Calculated properties

Compound	Symmetry	Case	Functional	Average volume per atom [A^3/atom]	measured
InP	P4$_2$/mnm, No. 136	-	optB88-vdW	27.8	InP (F-43m): volume 25.41 Å³/atom (diffraction)
AgCd2InS4	I-42m	at 6 GPa	HSE	23.1	-